Simulation summary

WS2 (P63/mmc), -1.2% biaxial strain in the (0001) plane by r2SCAN+D3(BJ)-ATM => mean atomic volume 18 Å^3/atom; vs expt.: unstrained WS2 (P63/mmc): volume 17.68 Å³/atom (diffraction)
cubic aluminum nitride (F-43m, no. 216), under biaxial strain of -2% in the (111) plane by r²SCAN (remark: without LO-TO splitting) => highest Γ-point phonon frequency 701 cm-1; vs expt.: AlN (F-43m): highest zone-centre phonon 646 cm⁻¹ (film, infrared spectroscopic ellipsometry)
monoclinic Li2YBiS4 (C2/m, no. 12) by HSE06@PBE => theoretical energy band gap 2.6 eV
TiMn2 (P63/mmc), -2% biaxial strain in the (0001) plane by revPBE => D(E) averaged from about 0.4 eV below to about 0.4 eV above EF 1.271 states/eV per atom